DFT results

| Compound | Space group | Case | Theory | Remark | Result | experiment |
|---|---|---|---|---|---|---|
| FeNi | Pm-3m, No. 221 | - | DFT (PBE) | - | D(E) averaged from about 0.2 eV below to about 0.2 eV above EF 1.576 states/eV per atom; spin polarization near the Fermi level -81.58 %; largest atomic spin magnetic moment 2.790 μ_B | Fe0.5Ni0.5 (alloy, Fm-3m): ordered moment = 2.6 μB (for Fe, neutron diffraction and magnetometry) |
| Sn2ZrTe4Se2 | - | 2D sheet | DFT (PBEsol) | - | D(E) averaged from about 0.2 eV below to about 0.2 eV above EF 0.271 states/eV per atom | - |
| RuNiCuAl | P4mm | -1% uniaxial strain along [001] | RPBE | - | D(E) averaged from about 0.2 eV below to about 0.2 eV above EF 1.076 states/eV per atom; ⟨vF⟩ 2.452 10⁵ m/s; strain energy Es 0.373 meV/atom; uniaxial stress σ (positive in tension) -0.960 GPa | - |
| ordered Hf0.5Zr0.5N | P4/mmm, No. 123 | - | DFT (PBEsol) | - | D(E) averaged from about 0.2 eV below to about 0.2 eV above EF 0.307 states/eV per atom; ⟨vF⟩ 10.13 10⁵ m/s; polycrystalline shear modulus in the Voigt-Reuss-Hill approximation 165.9 GPa; isotropic Young's modulus in the Voigt–Reuss–Hill (VRH) scheme 415.7 GPa; elastic stiffness c11 493.0 GPa; elastic stiffness c12 229.7 GPa | - |
| osbornite (TiN) | - | +2% biaxial strain in the (001) plane | SCAN | - | D(E) averaged from about 0.2 eV below to about 0.2 eV above EF 0.434 states/eV per atom; ⟨vF⟩ 6.958 10⁵ m/s | - |
| GaTa | Cmmm, No. 65 | +3% uniaxial strain along [010], other dimensions held | DFT (LDA) | - | D(E) averaged from about 0.2 eV below to about 0.2 eV above EF 0.428 states/eV per atom; ⟨vF⟩ 5.446 10⁵ m/s; strain energy Es 11.64 meV/atom; uniaxial stress σ (positive in tension) 7.578 GPa | - |
| γ′-Ni3Al | - | - | DFT (PBEsol) | - | D(E) averaged from about 0.2 eV below to about 0.2 eV above EF 0.904 states/eV per atom; ⟨vF⟩ 2.379 10⁵ m/s; spin polarization near the Fermi level -39.00 %; largest atomic spin magnetic moment 0.239 μ_B; ħω_p (directional average) 4.391 eV; ⟨ρλ⟩ (orientational average) 9.490 10⁻¹⁶ Ω m² | ordered moment = 0.075 μB (cubic Cu3Au type (L1_2), for Ni, magnetisation) |
| Pt2Pd2GeSi3 | Pm | -4.5% biaxial strain in the (001) plane, other dimensions held | DFT (LDA) | - | D(E) averaged from about 0.2 eV below to about 0.2 eV above EF 0.254 states/eV per atom; mean biaxial stress (tension positive) -23.31 GPa | - |
| Hf2Ti3N5 | C2/m | - | rSCAN | - | D(E) averaged from about 0.2 eV below to about 0.2 eV above EF 0.376 states/eV per atom | - |
| NiAl | P63/mmc, No. 194 | - | WC | - | D(E) averaged from about 0.2 eV below to about 0.2 eV above EF 0.323 states/eV per atom | - |
| NbWO4 | I-4m2, No. 119 | - | DFT (LDA) | - | D(E) averaged from about 0.2 eV below to about 0.2 eV above EF 0.229 states/eV per atom | - |
| NaSn3 | Pm-3m, No. 221 | - | DFT (LDA) | - | D(E) averaged from about 0.2 eV below to about 0.2 eV above EF 0.407 states/eV per atom | - |
| NbCuCo2 | P4/mmm, No. 123 | - | DFT (PBE) | - | D(E) averaged from about 0.2 eV below to about 0.2 eV above EF 0.201 states/eV per atom; ⟨vF⟩ 4.050 10⁵ m/s | - |
| FeB-type YPt | - | - | DFT (PBE) | - | D(E) averaged from about 0.2 eV below to about 0.2 eV above EF 0.603 states/eV per atom | - |
| CuAuO2 | R-3m, No. 166 | at 8 GPa | DFT (PBEsol) | doubtful: the run may have ended in a false, metastable or unconverged electronic or spin state | D(E) averaged from about 0.2 eV below to about 0.2 eV above EF 0.840 states/eV per atom; ⟨vF⟩ 2.879 10⁵ m/s; largest atomic spin magnetic moment 0.000 μ_B | - |
| Sc2Bi2As3Br3 | C2/m, No. 12 | on the lattice of Sc2Bi2As3I3 | PBE+D3(BJ) | - | D(E) averaged from about 0.2 eV below to about 0.2 eV above EF 0.131 states/eV per atom | - |
| ZnPbPSb | Pmm2, No. 25 | on the lattice of ZnSnPSb | DFT (PBEsol) | - | D(E) averaged from about 0.2 eV below to about 0.2 eV above EF 0.147 states/eV per atom | - |
| TiV | P-6m2 | - | DFT (PBEsol) | - | D(E) averaged from about 0.2 eV below to about 0.2 eV above EF 1.754 states/eV per atom; ⟨vF⟩ 2.461 10⁵ m/s | - |
| RhNiCuAl | P4mm, No. 99 | - | SCAN | - | D(E) averaged from about 0.2 eV below to about 0.2 eV above EF 0.668 states/eV per atom; ⟨vF⟩ 3.125 10⁵ m/s | - |
| C11b WSi2 | - | - | DFT (r2SCAN) | - | D(E) averaged from about 0.2 eV below to about 0.2 eV above EF 0.069 states/eV per atom; structural energy difference relative to the P6222 form -73.34 meV/atom | - |
| Ca2MnVO6 | P4/mmm, No. 123 | - | DFT (PBEsol) | - | D(E) averaged from about 0.2 eV below to about 0.2 eV above EF 0.196 states/eV per atom; spin polarization near the Fermi level -27.97 % | - |
| NbWS2Te2 | P-6m2, No. 187 | - | DFT (LDA) | - | D(E) averaged from about 0.2 eV below to about 0.2 eV above EF 0.664 states/eV per atom | - |
| ζ′-Au5Sn | - | - | DFT (PBEsol) | - | D(E) averaged from about 0.2 eV below to about 0.2 eV above EF 0.258 states/eV per atom | - |
| fluorite-type ScH2 | - | - | DFT (r2SCAN) | - | D(E) averaged from about 0.2 eV below to about 0.2 eV above EF 0.219 states/eV per atom; ⟨vF⟩ 6.051 10⁵ m/s | - |
| SbNbSe4 | - | 2D sheet, +1.5% biaxial strain in its plane | DFT (PBE) | - | D(E) averaged from about 0.2 eV below to about 0.2 eV above EF 0.205 states/eV per atom; strain energy Es 3.773 meV/atom; mean in-plane 2D stress (positive = tensile) 0.935 N/m | - |
| RuNi | P4/mmm | -1.5% uniaxial strain along [100] | WC | - | D(E) averaged from about 0.2 eV below to about 0.2 eV above EF 1.349 states/eV per atom; ⟨vF⟩ 3.713 10⁵ m/s | - |
| CdSbBiS | P4/nmm, No. 129 | at 3 GPa | LAK | - | D(E) averaged from about 0.2 eV below to about 0.2 eV above EF 0.106 states/eV per atom | - |
| Ni3Ag3Sn2 | Pm, No. 6 | - | AM05 | - | D(E) averaged from about 0.2 eV below to about 0.2 eV above EF 0.478 states/eV per atom | - |
| AlSb | Cmcm, No. 63 | - | DFT (PBE) | - | D(E) averaged from about 0.2 eV below to about 0.2 eV above EF 0.402 states/eV per atom | - |
| FeB3N4 | P-6m2 | - | vdW-DF-cx | - | D(E) averaged from about 0.2 eV below to about 0.2 eV above EF 0.165 states/eV per atom | - |
| D022 NbAl3 | - | +1.2% uniaxial strain along [001] | PW91 | - | D(E) averaged from about 0.2 eV below to about 0.2 eV above EF 0.140 states/eV per atom; strain energy Es 1.810 meV/atom; uniaxial stress σ (positive in tension) 2.978 GPa | - |
| In3GaP3Bi | Pmm2, No. 25 | - | DFT (r2SCAN) | - | D(E) averaged from about 0.2 eV below to about 0.2 eV above EF 0.032 states/eV per atom | - |